montroydite (mercury oxide) [Pnma, No. 62], substitutional P impurity at the O site (PO), substituted fraction x = 1/16; HSE06@PBE; calculated maximum gap around the Fermi energy: 1.078 eV; calculated electronic gap between occupied and empty levels: 1.078 eV; net μ_spin per cell: 1 μB; max. atomic spin moment ms: 0.209 μB [experiment: undoped HgO (Pnma): band gap 2.19 eV (powder, photoconductivity)]
Ti₂ZrHfO₈ [Imm2, No. 44], substitutional Ta impurity at the Ti site (TaTi) (site 1 of 2), substituted fraction x = 1/6; r²SCAN+rVV10; calculated maximum gap around the Fermi energy: 2.684 eV; calculated electronic gap between occupied and empty levels: 0.000 eV